crystal & symmetry & system & measured & theory & remark & result \\
\hline
Fe2Co2N & P4/mmm & - & - & MACE-MPA-0 (machine-learned potential) & - & elastic tensor component C44 91.85 GPa; Hill-averaged Poisson ratio 0.302; polycrystalline longitudinal sound velocity 6.633 km/s; speed of sound (shear waves, polycrystal) 3.531 km/s; Debye temperature Θ_D from the average sound velocity 536.2 K \\
rhombohedral TaRe3S4Te4 & R3m & - & - & PET-MAD-S 1.6 (machine-learned potential) & - & elastic tensor component C44 23.10 GPa; Hill-averaged Poisson ratio 0.313; polycrystalline longitudinal sound velocity 3.472 km/s; speed of sound (shear waves, polycrystal) 1.813 km/s; Debye temperature Θ_D from the average sound velocity 215.4 K \\
trigonal GaAlNP & P3m1 & - & - & GGA-PBE & doubtful & elastic tensor component C44 51.82 GPa; Hill-averaged Poisson ratio 0.257; Vickers hardness (empirical model) 9.283 GPa; polycrystalline longitudinal sound velocity 7.078 km/s; speed of sound (shear waves, polycrystal) 4.049 km/s; Debye temperature Θ_D from the average sound velocity 535.1 K \\
hexagonal Li7Mg & P-6m2 & - & - & MACE-MPA-0 (machine-learned potential) & - & elastic tensor component C44 7.22 GPa \\
trigonal MgHg5Se3Te3 & P3m1 & - & - & PET-OMat-S (machine-learned potential) & - & elastic tensor component C44 11.00 GPa; Hill-averaged Poisson ratio 0.342; polycrystalline longitudinal sound velocity 2.791 km/s; speed of sound (shear waves, polycrystal) 1.369 km/s; Debye temperature Θ_D from the average sound velocity 142.3 K \\
rhombohedral CoNi2TeO6 & R3 & - & - & MACE-MPA-0 (machine-learned potential) & - & elastic tensor component C44 56.29 GPa; Hill-averaged Poisson ratio 0.323; polycrystalline longitudinal sound velocity 6.558 km/s; speed of sound (shear waves, polycrystal) 3.351 km/s; Debye temperature Θ_D from the average sound velocity 503.4 K \\
body-centered tetragonal zinc monoxide & - & - & - & PET-MAD-S 1.6 (machine-learned potential) & - & elastic tensor component C44 32.94 GPa \\
trigonal ordered Hf0.5Zr1.5RuN3 & P-3m1 & - & - & MACE-MPA-0 (machine-learned potential) & - & elastic tensor component C44 72.09 GPa; Hill-averaged Poisson ratio 0.321; polycrystalline longitudinal sound velocity 6.451 km/s; speed of sound (shear waves, polycrystal) 3.311 km/s; Debye temperature Θ_D from the average sound velocity 486.0 K \\
cubic perovskite yttrium monoaluminate & Pm-3m & - & - & GGA-PBEsol & - & elastic tensor component C44 151.4 GPa \\
hexagonal ZrCo6Si6 & P6/mmm & - & - & GFN1-xTB (tight binding) & - & elastic tensor component C44 76.35 GPa; Hill-averaged Poisson ratio 0.330; polycrystalline longitudinal sound velocity 6.538 km/s; speed of sound (shear waves, polycrystal) 3.296 km/s; Debye temperature Θ_D from the average sound velocity 472.4 K \\
rhombohedral ordered Mg0.5Zn0.5Te & R3m & - & - & MACE-MPA-0 (machine-learned potential) & - & elastic tensor component C44 13.26 GPa \\
rhombohedral CdPbSSe & R3m & - & - & PET-MAD-S 1.6 (machine-learned potential) & - & elastic tensor component C44 27.24 GPa; Hill-averaged Poisson ratio 0.331; polycrystalline longitudinal sound velocity 3.571 km/s; speed of sound (shear waves, polycrystal) 1.795 km/s; Debye temperature Θ_D from the average sound velocity 206.0 K \\
AgTl & P4/mmm & on the lattice of AgCd & - & PET-OMat-S (machine-learned potential) & doubtful: it relaxed to a cell whose proportions differ from the given one's by over 8% & elastic tensor component C44 12.61 GPa; Hill-averaged Poisson ratio 0.422; polycrystalline longitudinal sound velocity 3.117 km/s; speed of sound (shear waves, polycrystal) 1.146 km/s; Debye temperature Θ_D from the average sound velocity 144.0 K \\
cubic palladium & Fm-3m & - & C44 71.7 GPa (at room temperature, on a single crystal) & optB86b-vdW & - & elastic tensor component C44 72.24 GPa \\
BaAgBi & P63/mmc & - & Debye temperature 173 K (single crystal, calorimetric, low-temperature Cp/T fit with T^3 and T^5 terms) & MACE-MPA-0 (machine-learned potential) & - & elastic tensor component C44 19.26 GPa; Hill-averaged Poisson ratio 0.227; polycrystalline longitudinal sound velocity 2.723 km/s; speed of sound (shear waves, polycrystal) 1.619 km/s; Debye temperature Θ_D from the average sound velocity 165.3 K \\
tetragonal mercury gallium sulfide & I-4 & in the unit cell of HgGa2Se4 & - & PET-OMat-S (machine-learned potential) & - & elastic tensor component C44 23.97 GPa; Hill-averaged Poisson ratio 0.167; polycrystalline longitudinal sound velocity 3.399 km/s; speed of sound (shear waves, polycrystal) 2.149 km/s; Debye temperature Θ_D from the average sound velocity 234.0 K \\
rhombohedral ordered Na0.5Li0.5Ta0.5Nb0.5O3 & R3 & - & - & MACE-MPA-0+D3(BJ) (machine-learned potential) & - & elastic tensor component C44 60.87 GPa; Hill-averaged Poisson ratio 0.259; polycrystalline longitudinal sound velocity 5.945 km/s; speed of sound (shear waves, polycrystal) 3.392 km/s; Debye temperature Θ_D from the average sound velocity 497.3 K \\
cubic LiPtCd2 & Fm-3m & - & - & GGA-PBEsol & - & elastic tensor component C44 63.67 GPa; Hill-averaged Poisson ratio 0.374 \\
rhombohedral Cs2TiBr3I3 & R3m & - & - & SevenNet-l3i5 (machine-learned potential) & - & elastic tensor component C44 3.05 GPa; Hill-averaged Poisson ratio 0.322; polycrystalline longitudinal sound velocity 1.669 km/s; speed of sound (shear waves, polycrystal) 0.855 km/s; Debye temperature Θ_D from the average sound velocity 81.98 K \\
Ni2HfMnO6 & R3 & - & - & PET-OMat-S (machine-learned potential) & not the ground state & elastic tensor component C44 80.46 GPa; Hill-averaged Poisson ratio 0.292; polycrystalline longitudinal sound velocity 6.230 km/s; speed of sound (shear waves, polycrystal) 3.377 km/s; Debye temperature Θ_D from the average sound velocity 509.8 K \\
tetragonal ordered CdSe0.2Te0.8 & I4/mmm & - & - & PET-OMAD-S (machine-learned potential) & - & elastic tensor component C44 15.65 GPa; Hill-averaged Poisson ratio 0.319; polycrystalline longitudinal sound velocity 3.404 km/s; speed of sound (shear waves, polycrystal) 1.755 km/s; Debye temperature Θ_D from the average sound velocity 197.1 K \\
SnGeSi14 & P-4m2 & - & - & SevenNet-l3i5 (machine-learned potential) & - & elastic tensor component C44 50.12 GPa \\
trigonal ordered In0.5Al0.5N & P3m1 & - & - & PET-OMAD-S (machine-learned potential) & - & elastic tensor component C44 59.94 GPa; Hill-averaged Poisson ratio 0.305; Vickers hardness (empirical model) 10.79 GPa; polycrystalline longitudinal sound velocity 6.830 km/s; speed of sound (shear waves, polycrystal) 3.619 km/s; Debye temperature Θ_D from the average sound velocity 513.2 K \\
rhombohedral ordered In0.5GaAl0.5O3 & R3 & - & - & MACE-MPA-0 (machine-learned potential) & - & elastic tensor component C44 72.31 GPa; Hill-averaged Poisson ratio 0.307; polycrystalline longitudinal sound velocity 7.013 km/s; speed of sound (shear waves, polycrystal) 3.704 km/s; Debye temperature Θ_D from the average sound velocity 564.8 K \\
tetragonal Ta3VSe10 & P-4 & - & - & PET-MAD-S 1.6 (machine-learned potential) & - & elastic tensor component C44 19.48 GPa; Hill-averaged Poisson ratio 0.230; polycrystalline longitudinal sound velocity 2.921 km/s; speed of sound (shear waves, polycrystal) 1.729 km/s; Debye temperature Θ_D from the average sound velocity 190.2 K \\
tetragonal Co5Pt3Ni2 & P4/mmm & - & - & EAM (force field) & - & elastic tensor component C44 101.1 GPa; Hill-averaged Poisson ratio 0.360; polycrystalline longitudinal sound velocity 4.505 km/s; speed of sound (shear waves, polycrystal) 2.107 km/s; Debye temperature Θ_D from the average sound velocity 307.5 K \\
tetragonal Ba3CdP2O & P4/mmm & - & - & SevenNet-l3i5 (machine-learned potential) & - & elastic tensor component C44 7.62 GPa; Hill-averaged Poisson ratio 0.313; polycrystalline longitudinal sound velocity 3.321 km/s; speed of sound (shear waves, polycrystal) 1.733 km/s; Debye temperature Θ_D from the average sound velocity 180.5 K \\
Zn3S2Se & I-4m2 & - & - & PET-OMat-S (machine-learned potential) & - & elastic tensor component C44 42.27 GPa; Hill-averaged Poisson ratio 0.290; polycrystalline longitudinal sound velocity 4.896 km/s; speed of sound (shear waves, polycrystal) 2.664 km/s; Debye temperature Θ_D from the average sound velocity 319.2 K \\
hexagonal TaWMoP3 & P-6 & - & - & PET-OMAD-S (machine-learned potential) & - & elastic tensor component C44 184.2 GPa; Hill-averaged Poisson ratio 0.277; polycrystalline longitudinal sound velocity 5.935 km/s; speed of sound (shear waves, polycrystal) 3.298 km/s; Debye temperature Θ_D from the average sound velocity 447.8 K \\
MoAl3 & I4/mmm & - & - & r²SCAN & - & elastic tensor component C44 99.83 GPa \\
chalcopyrite silver gallium ditelluride & - & - & longitudinal speed of sound 2.99 km/s, Debye temperature 212 K (chalcopyrite) & PET-MAD-S 1.6 (machine-learned potential) & - & elastic tensor component C44 22.46 GPa; Hill-averaged Poisson ratio 0.336; polycrystalline longitudinal sound velocity 3.404 km/s; speed of sound (shear waves, polycrystal) 1.693 km/s; Debye temperature Θ_D from the average sound velocity 180.5 K \\
Al & Fm-3m & - & C44 28.34 GPa (single crystal, 298 K) & WC & - & elastic tensor component C44 35.70 GPa \\